First-principles data

## KNaPH (P3m1)
PBEsol on HSE06 bands+SOC results
μn (directional avg., T = 300 K): 60.33 cm²/Vs
basal-plane electron mobility at room temperature: 75.36 cm²/Vs
electron mobility (∥ c, 300 K): 30.26 cm²/Vs

## LiHfPdIn (F-43m)
PBEsol on HSE06 bands+SOC results
μn (directional avg., T = 300 K): 89.73 cm²/Vs
one-third of the trace of the hole mobility tensor at room temperature: 196.0 cm²/Vs

## ordered Al₀.₅In₀.₅N (Pmc2₁)
PBEsol on HSE06 bands+SOC results
μn (directional avg., T = 300 K): 744.7 cm²/Vs
one-third of the trace of the hole mobility tensor at room temperature: 44.23 cm²/Vs

## zinc aluminum selenide (ZnAl₂Se₄) (I-42m)
PBEsol on HSE06 bands+SOC results
μn (directional avg., T = 300 K): 429.6 cm²/Vs
basal-plane electron mobility at room temperature: 468.3 cm²/Vs
electron mobility (∥ c, 300 K): 352.3 cm²/Vs
one-third of the trace of the hole mobility tensor at room temperature: 55.56 cm²/Vs
μh (⊥ c, 300 K): 63.20 cm²/Vs
hole drift mobility μp (∥ c, T = 300 K): 40.28 cm²/Vs

## CuPt-ordered GaP₀.₅As₀.₅, (0001)-plane biaxial strain: -0.5%
PBEsol on HSE06 bands+SOC results
μn (directional avg., T = 300 K): 499.6 cm²/Vs
average electron mobility in the strained plane at room temperature: 468.7 cm²/Vs
one-third of the trace of the hole mobility tensor at room temperature: 527.8 cm²/Vs
hole mobility at room temperature averaged over directions in the strained plane: 704.7 cm²/Vs
experiment: GaP0.5As0.5 (alloy, F-43m): electron mobility 250 cm²/(V s) (single crystal, film, 1.5e+17 carriers per cm³, 300 K, epitaxial, n-type, Se, Te or Sn doped)

## AsIn₃P₂ (I-4m2)
PBEsol on HSE06 bands+SOC results
μn (directional avg., T = 300 K): 6260 cm²/Vs
basal-plane electron mobility at room temperature: 6342 cm²/Vs
electron mobility (∥ c, 300 K): 6095 cm²/Vs
one-third of the trace of the hole mobility tensor at room temperature: 216.4 cm²/Vs
μh (⊥ c, 300 K): 223.9 cm²/Vs
hole drift mobility μp (∥ c, T = 300 K): 201.6 cm²/Vs

## InN₃ScY (Imm2), (001)-plane biaxial strain: -0.5%
PBEsol on HSE06 bands+SOC results
μn (directional avg., T = 300 K): 233.3 cm²/Vs
average electron mobility in the strained plane at room temperature: 164.6 cm²/Vs
μn (300 K, normal to strain plane): 370.8 cm²/Vs
one-third of the trace of the hole mobility tensor at room temperature: 86.41 cm²/Vs
hole mobility at room temperature averaged over directions in the strained plane: 73.30 cm²/Vs
p-type carrier mobility at room temperature, perpendicular to the plane of applied strain: 112.6 cm²/Vs

## lithium aluminum disulfide (LiAlS₂) (P-4m2)
PBEsol on HSE06 bands+SOC results
μn (directional avg., T = 300 K): 86.87 cm²/Vs
basal-plane electron mobility at room temperature: 83.88 cm²/Vs
electron mobility (∥ c, 300 K): 92.87 cm²/Vs

## beta-gallium mononitride, uniaxial strain ε = +3% along [111]
PBEsol on HSE06 bands+SOC results
μn (directional avg., T = 300 K): 2083 cm²/Vs
longitudinal electron mobility (parallel to stress, 300 K): 2198 cm²/Vs
average electron mobility perpendicular to the stress at room temperature: 2026 cm²/Vs
one-third of the trace of the hole mobility tensor at room temperature: 111.5 cm²/Vs
longitudinal hole mobility μh (along the stress, T = 300 K): 41.72 cm²/Vs
average hole mobility perpendicular to the stress at room temperature: 146.4 cm²/Vs
experiment: unstrained GaN (zincblende, F-43m): hole mobility 350 cm²/(V s); unstrained GaN (β, F-43m): electron mobility 760 cm²/(V s) (300 K)

## Ga2AlP2N (I-4m2)
PBEsol on HSE06 bands+SOC results
μn (directional avg., T = 300 K): 837.8 cm²/Vs
basal-plane electron mobility at room temperature: 782.7 cm²/Vs
electron mobility (∥ c, 300 K): 948.0 cm²/Vs
one-third of the trace of the hole mobility tensor at room temperature: 130.2 cm²/Vs
μh (⊥ c, 300 K): 145.9 cm²/Vs
hole drift mobility μp (∥ c, T = 300 K): 98.59 cm²/Vs

## B4 zinc monoxide, (10-10)-plane biaxial strain: +0.8%
PBEsol on HSE06 bands+SOC results
μn (directional avg., T = 300 K): 365.7 cm²/Vs
average electron mobility in the strained plane at room temperature: 355.8 cm²/Vs
μn (300 K, normal to strain plane): 385.4 cm²/Vs
experiment: unstrained ZnO (wurtzite, P63mc): electron mobility 200 cm²/(V s) (bulk)

## ZnSnP2 (P-4m2), -2% biaxial strain in the (001) plane
PBEsol on HSE06 bands+SOC results
μn (directional avg., T = 300 K): 1259 cm²/Vs
average electron mobility in the strained plane at room temperature: 1186 cm²/Vs
μn (300 K, normal to strain plane): 1405 cm²/Vs
one-third of the trace of the hole mobility tensor at room temperature: 342.9 cm²/Vs
hole mobility at room temperature averaged over directions in the strained plane: 342.5 cm²/Vs
p-type carrier mobility at room temperature, perpendicular to the plane of applied strain: 343.5 cm²/Vs
experiment: unstrained ZnSnP2 (I-42d): hole mobility 55 cm²/(V s) (295 K)